Simulation summary

Sn2SeS3, sheet / DFT (LDA) / IP: 6.7 eV
aluminium arsenide (AlAs), (110) surface plane, 4.0 Å thick film / hybrid DFT (HSE06) / IP: 6.1 eV [observed: AlAs (F-43m): ionisation energy = 6 eV]
B1 barium monosulfide, (110) surface plane, 6.8 Å thick film / DFT (r2SCAN) / IP: 3.6 eV [observed: BaS (cubic, Fm-3m): ionisation energy = 4.9 eV (298 K, photoelectric threshold)]
Cd2SSe in P4/mmm, no. 123, (110) surface plane, 5.5 Å thick film / RPBE / IP: 5.1 eV
MgZnF4 in Cmmm, no. 65, (100) surface plane, 9.7 Å thick film / optB88-vdW / IP: 9.2 eV
CaMoO4 in I41/a, (001) surface, 8.3 Å film / DFT (LDA) / IP: 7.7 eV
scheelite-type yttrium orthoarsenate in I41/a, no. 88, (001) surface plane, 11.1 Å thick film / LAK / IP: 7.8 eV
In2SeS in P3m1, no. 156, sheet, 2-layer slab / vdW-DF-C09 / IP: 5.8 eV
GeSi3 in Pmc21, no. 26, (010) surface plane, 13.4 Å slab, dangling bonds saturated with H / DFT (LDA) / IP: 4.5 eV
SnSi3 in P3m1, (11-20) surface, 4.0 Å film, hydrogen-capped / LAK / IP: 5.7 eV
SnGeSSe in Pmc21, no. 26, (110) surface plane, 14.6 Å thick film / DFT (PBEsol) / IP: 4.8 eV
GeSSe in P3m1, sheet, 2 layers / LAK / IP: 6.1 eV
CaBiS2F in P4/nmm, no. 129, sheet, 2-layer slab / HSE06@PBE / IP: 5.1 eV
InSbSeTe2 in R3m, no. 160, sheet, 2-layer slab / DFT (LDA) (remark: doubtful) / IP: 4.7 eV
rutile (titanium(IV) oxide), (100) surface plane, 11.5 Å thick film / HSEsol / IP: 8.7 eV [observed: TiO2 (P42/mnm): ionisation energy = 7.67 eV (single crystal, (110) face, UPS work function plus XPS valence-band edge)]
h-scandium(III) nitride, (11-20) surface plane, 5.5 Å thick film / HSE03 / IP: 3.6 eV
cubic aluminum monophosphide, (110) surface plane, 9.7 Å thick film / PBEsol+D3(BJ) / IP: 5.9 eV
InGaSbAs in P3m1, no. 156, (11-20) surface plane, 6.6 Å thick film / hybrid DFT (HSE06) / IP: 5.4 eV
PbF2 in P41212, (001) surface, 10.0 Å film / DFT (r2SCAN) / IP: 6.6 eV
TiSiO4 in Cmmm, (100) surface, 9.4 Å film / DFT (PBE) / IP: 7.5 eV
wurtzite ZnO in P63mc, (10-10) surface, 11.2 Å film / DFT (PBEsol) / IP: 5.9 eV [observed: ionisation energy = 7.82 eV ((10-10) face)]
chalcopyrite lithium indium ditelluride in I-42d, no. 122, (110) surface plane, 11.5 Å thick film / rev-vdW-DF2 / IP: 5.8 eV
In4Al3GaSe4Te4, sheet / WC (remark: doubtful) / IP: 5.0 eV
2H-molybdenum(IV) telluride, sheet, 2-layer slab / DFT (LDA) / IP: 5.1 eV [observed: MoTe2 (P63/mmc): ionisation energy = 4.9 eV ((0001) face, photoemission)]